First-principles data

Compound & Space group & System & experiment & Method & Result \\
\hline
tetragonal YCo₉Al₂ & I4₁/amd & - & - & PBE & unit-cell parameter a 9.743 Å; cell length c 6.421 Å \\
Mn2AlAs3 & P-6m2 & at 9 GPa & - & PBEsol & unit-cell parameter a 3.755 Å; cell length c 7.060 Å; theoretical density 6.967 g/cm^3; average nearest-neighbor distance 2.350 Å \\
monoclinic ZrMoSi₄ & P2 & -0.8% biaxial strain in the (010) plane & - & r2SCAN & unit-cell parameter a 4.778 Å; unit cell dimension b 6.642 Å; cell length c 8.313 Å; theoretical density 5.657 g/cm^3; average nearest-neighbor distance 2.562 Å; shortest Zr nearest-neighbour distance 2.635 Å \\
hexagonal LiCaGa & P-6m2 & - & - & r2SCAN & unit-cell parameter a 4.811 Å; cell length c 10.45 Å; theoretical density 2.777 g/cm^3; average nearest-neighbor distance 2.927 Å; shortest Li nearest-neighbour distance 2.777 Å; distance from Li to its farthest first-shell neighbor 2.794 Å \\
trigonal Ba₃SrNb₂O₉ & P-3m1 & -2% uniaxial strain along [0001] & - & PBEsol & unit-cell parameter a 5.945 Å; cell length c 7.506 Å; theoretical density 5.994 g/cm^3; average nearest-neighbor distance 2.165 Å; shortest Sr nearest-neighbour distance 2.361 Å; distance from Sr to its farthest first-shell neighbor 2.361 Å \\
monoclinic IrPdNi₂Si₂Ge₂ & Pm & -1.5% biaxial strain in the (001) plane & - & PBEsol & unit-cell parameter a 5.247 Å; unit cell dimension b 3.405 Å; cell length c 6.087 Å; theoretical density 9.426 g/cm^3; average nearest-neighbor distance 2.341 Å; shortest Si nearest-neighbour distance 2.279 Å \\
tetragonal Cs₂InBiBrCl₅ & I4mm & -0.75% uniaxial strain along [001] & - & PBE & unit-cell parameter a 8.125 Å; cell length c 11.74 Å; theoretical density 3.629 g/cm^3; average nearest-neighbor distance 2.984 Å; shortest Bi nearest-neighbour distance 2.735 Å; distance from Bi to its farthest first-shell neighbor 2.886 Å \\
orthorhombic FeCdGa₄Bi₄ & C222 & at 4.5 GPa & - & PBEsol & unit-cell parameter a 6.450 Å; unit cell dimension b 11.41 Å; cell length c 6.003 Å; theoretical density 9.640 g/cm^3; average nearest-neighbor distance 2.636 Å; mean bond length between the Fe site and its 8 nearest neighbours 2.624 Å \\
trigonal AlB₃N₂P₂ & P3m1 & at 1.5 GPa & - & PBE+D3(BJ) & unit-cell parameter a 2.694 Å; cell length c 12.19 Å; theoretical density 3.238 g/cm^3; average nearest-neighbor distance 1.729 Å; shortest B nearest-neighbour distance 1.544 Å; distance from B to its farthest first-shell neighbor 1.636 Å \\
monoclinic HfZr₃S₂Se₆ & Pm & +3% uniaxial strain along [010] & - & PBE+D3(BJ) & unit-cell parameter a 6.371 Å; unit cell dimension b 3.819 Å; cell length c 11.93 Å; theoretical density 5.667 g/cm^3; average nearest-neighbor distance 2.613 Å; shortest Hf nearest-neighbour distance 2.552 Å \\
hexagonal NbWS₄ & P-6m2 & - & - & rev-vdW-DF2 & unit-cell parameter a 3.244 Å; cell length c 12.23 Å; theoretical density 6.035 g/cm^3; average nearest-neighbor distance 2.445 Å; shortest W nearest-neighbour distance 2.431 Å; distance from W to its farthest first-shell neighbor 2.431 Å \\
orthorhombic PtNi₃ & Cmmm & - & - & PBE & unit-cell parameter a 5.162 Å; unit cell dimension b 7.208 Å; cell length c 2.641 Å; theoretical density 12.55 g/cm^3; average nearest-neighbor distance 2.580 Å; shortest Pt nearest-neighbour distance 2.580 Å \\
hexagonal Pt₂Si₃ & P6₃/mmc & +1.6% biaxial strain in the (0001) plane & Pt2Si3 (P63/mmc): a = 3.841, c = 11.924 Å (film, X-ray diffraction) & PBE & unit-cell parameter a 4.002 Å; cell length c 11.99 Å; theoretical density 9.477 g/cm^3; average nearest-neighbor distance 2.487 Å; shortest Si nearest-neighbour distance 2.438 Å; distance from Si to its farthest first-shell neighbor 2.682 Å \\
NiAs-type MoN & P6₃/mmc & -2% uniaxial strain along [1-100] & unstrained MoN (hexagonal): density 9.18 g/cm³ (theoretical density) & LDA & unit-cell parameter a 2.782 Å; cell length c 5.638 Å; theoretical density 9.543 g/cm^3; average nearest-neighbor distance 2.142 Å; shortest N nearest-neighbour distance 2.142 Å; distance from N to its farthest first-shell neighbor 2.146 Å \\
rhombohedral RuCoSi₄ & R-3m & at 6 GPa & - & PBEsol & unit-cell parameter a 3.703 Å; cell length c 20.02 Å; theoretical density 5.706 g/cm^3; average nearest-neighbor distance 2.279 Å; shortest Si nearest-neighbour distance 2.229 Å; distance from Si to its farthest first-shell neighbor 2.699 Å \\
monoclinic MgCdZn₂Te₄ & Cm & - & - & PBE & unit-cell parameter a 14.91 Å; unit cell dimension b 4.495 Å; cell length c 7.834 Å; theoretical density 4.994 g/cm^3; average nearest-neighbor distance 2.718 Å; ∠(a, c) of the conventional cell 99.83 ° \\
rhombohedral Li₄CoCuIn₂ & R3m & - & - & PBEsol & unit-cell parameter a 4.346 Å; cell length c 21.50 Å; theoretical density 5.381 g/cm^3; average nearest-neighbor distance 2.634 Å; shortest In nearest-neighbour distance 2.604 Å; distance from In to its farthest first-shell neighbor 3.132 Å \\
trigonal Na₁₄MnFeO₉ & P3 & - & - & PBE+U & unit-cell parameter a 6.769 Å; cell length c 9.458 Å \\
tetragonal Sr₃IrMnO₇ & I4mm & - & - & PBE+U & unit-cell parameter a 3.926 Å; cell length c 20.65 Å \\
tetragonal YLaCo₂Si₂ & P4mm & at 6 GPa & - & PBEsol & unit-cell parameter a 3.879 Å; cell length c 6.750 Å; theoretical density 6.570 g/cm^3; average nearest-neighbor distance 2.485 Å; shortest Y nearest-neighbour distance 2.849 Å; distance from Y to its farthest first-shell neighbor 3.271 Å \\
trigonal MnFeTe₂ & P-3m1 & -1% biaxial strain in the (0001) plane & - & PBEsol & unit-cell parameter a 4.029 Å; cell length c 5.256 Å; theoretical density 8.223 g/cm^3; average nearest-neighbor distance 2.616 Å; shortest Mn nearest-neighbour distance 2.628 Å; distance from Mn to its farthest first-shell neighbor 2.737 Å \\
rhombohedral MgZnHg₆SeSTe₆ & R3m & - & - & PBEsol & unit-cell parameter a 8.920 Å; cell length c 21.93 Å; theoretical density 7.153 g/cm^3; average nearest-neighbor distance 2.637 Å; shortest S nearest-neighbour distance 2.350 Å; distance from S to its farthest first-shell neighbor 2.646 Å \\
rhombohedral Ba₂LaTaO₆ & R-3 & - & - & PBE & unit-cell parameter a 6.199 Å; cell length c 14.94 Å; theoretical density 6.917 g/cm^3; average nearest-neighbor distance 2.205 Å; shortest O nearest-neighbour distance 2.021 Å; distance from O to its farthest first-shell neighbor 2.021 Å \\
orthorhombic Ta₅Ni & Cmmm & at 7.5 GPa & - & PBEsol & unit-cell parameter a 3.270 Å; unit cell dimension b 13.10 Å; cell length c 4.473 Å; theoretical density 16.70 g/cm^3; average nearest-neighbor distance 2.685 Å; mean bond length between the Ta site and its 14 nearest neighbours 2.936 Å \\
tetragonal TiTaMo₆ & P4/mmm & - & - & PBE & unit-cell parameter a 4.493 Å; cell length c 6.356 Å; theoretical density 10.41 g/cm^3; average nearest-neighbor distance 2.749 Å; shortest Ti nearest-neighbour distance 2.745 Å; distance from Ti to its farthest first-shell neighbor 2.745 Å \\
cubic Ca₂ReCrO₆ & Fm-3m & - & - & PBE+U & unit-cell parameter a 7.815 Å \\
tetragonal CeFeCoGe₂ & I-4m2 & +1% biaxial strain in the (001) plane & - & PBEsol & unit-cell parameter a 4.038 Å; cell length c 9.808 Å; theoretical density 8.311 g/cm^3; average nearest-neighbor distance 2.489 Å; shortest Ce nearest-neighbour distance 3.134 Å; distance from Ce to its farthest first-shell neighbor 3.176 Å \\
cubic BaSrTi₂O₆ & Fm-3m & - & - & r2SCAN & unit-cell parameter a 7.915 Å; theoretical density 5.582 g/cm^3; average nearest-neighbor distance 2.143 Å; shortest Sr nearest-neighbour distance 2.798 Å; distance from Sr to its farthest first-shell neighbor 2.798 Å \\
fluorite-type NiSi₂ & - & - & a = 5.406 Å (cubic), density 4.83 g/cm³ (cubic, 298 K) & PBEsol & unit-cell parameter a 5.388 Å; theoretical density 4.878 g/cm^3; average nearest-neighbor distance 2.333 Å; min. NN distance for Ni 2.333 Å \\
trigonal Ge₃Si₂C & P3m1 & -1% biaxial strain in the (0001) plane & - & PBE & unit-cell parameter a 3.717 Å; cell length c 9.324 Å; theoretical density 4.258 g/cm^3; average nearest-neighbor distance 2.206 Å; shortest Ge nearest-neighbour distance 2.007 Å; distance from Ge to its farthest first-shell neighbor 2.444 Å \\
TiGeO4 & P-4m2 & at 8 GPa & - & PBE & unit-cell parameter a 3.299 Å; cell length c 5.315 Å; theoretical density 5.296 g/cm^3; average nearest-neighbor distance 1.856 Å; shortest Ge nearest-neighbour distance 1.854 Å; distance from Ge to its farthest first-shell neighbor 1.854 Å \\
CuGaOTe & P3m1 & - & - & PBEsol & unit-cell parameter a 3.560 Å; cell length c 6.610 Å; theoretical density 6.337 g/cm^3; average nearest-neighbor distance 2.156 Å; shortest Te nearest-neighbour distance 2.522 Å; distance from Te to its farthest first-shell neighbor 2.810 Å \\